Sr2PbSnO6 (C2/m) by PBE → electron effective mass 0.43 m_e
GeSiC2 (R3m) by HSEsol → calculated smallest direct gap 1.979 eV
PbSiS2F2 (Pmn21) by rev-vdW-DF2 → volume 21 Å³/atom
TaC (P63/mmc) by PBE → bulk modulus 258 GPa [experimental value: TaC (Fm-3m): bulk modulus 344 GPa (room-temperature experiment of Brown et al. 1966)]
WZ InP by SevenNet-l3i5 (machine-learned potential) (remark: without LO-TO splitting) → highest zone-center phonon 332 cm-1 [experimental value: InP (zinc blende, F-43m): highest zone-centre phonon 305 cm⁻¹ (single crystal, 300 K, Raman scattering)]
VPO5 (C2/m) by PBE (remark: doubtful: it includes the strain energy of another functional's geometry) → formation energy -2.1 eV/atom [experimental value: VPO5 (phase not stated): formation enthalpy -1658.5 kJ/mol, or -2.4556 eV/atom (298 K)]
Ni3Au3Sn2 (P-6m2) by r²SCAN+rVV10 → density of states within about 0.2 eV of the Fermi level 0.546 states/eV per atom
RuAl2 (I4/mmm), at 12 GPa by r²SCAN → volume 13 Å³/atom
ordered Hg₀.₂₅Zn₀.₇₅Se₀.₅Te₀.₅ (Pmm2, no. 25) by r²SCAN → calculated smallest direct gap 0.714 eV
NaBa2LaTi4O12 (P4/mmm) by PBE (remark: doubtful) → hole mass (harmonic mean over directions) 2.219 m_e
K2GaBO4 (F-43m), at 5 GPa by HSE06@PBE → calculated band gap 5.5 eV
Mg₄As₂S (P-6m2, no. 187), P-6m2 atomic arrangement with 50% mixed pairs by r²SCAN (remark: doubtful: it includes the strain energy of another functional's geometry) → energy relative to the P-6m2 order with 100% unlike pairs 131.7 meV/atom
rock-salt LaSe (Fm-3m, no. 225), at 1.5 gigapascals by PBE → volume 28 Å³/atom [experimental value: LaSe (Fm-3m) at ambient pressure: volume 27.60 Å³/atom (diffraction)]
ordered Ge₁.₅Si₁.₅N₄ (P-6, no. 174), (0001) in-plane biaxial strain of +1.5% by PBEsol (remark: doubtful) → hole mass (harmonic mean over directions) 2.476 m_e, energy relative to the unstrained cell 7.146 meV/atom
Fe (Im-3m, no. 229) by PBE → elastic constant C12 135.7 GPa, elastic constant C44 79.83 GPa, largest spin moment on one atom 2.251 μB, Poisson's ratio (Hill average) 0.323, longitudinal speed of sound in a polycrystal 5.741 km/s, transverse speed of sound in a polycrystal 2.933 km/s [experimental value: C12 134.7 GPa (α, single crystal), C44 117 GPa (298 K, ambient conditions), ordered moment 2.18 μB (for Fe, spin moment, 3d plus 4s, neutron diffraction), Poisson's ratio 0.28 (α, bcc), longitudinal speed of sound 5.85 km/s (plate (bulk) velocity), transverse speed of sound 3200 m/s]
Ni2Ag3Cu2Ga (Pmmm), at 12 GPa by PBE → density of states at the Fermi level 0.273 states/eV per atom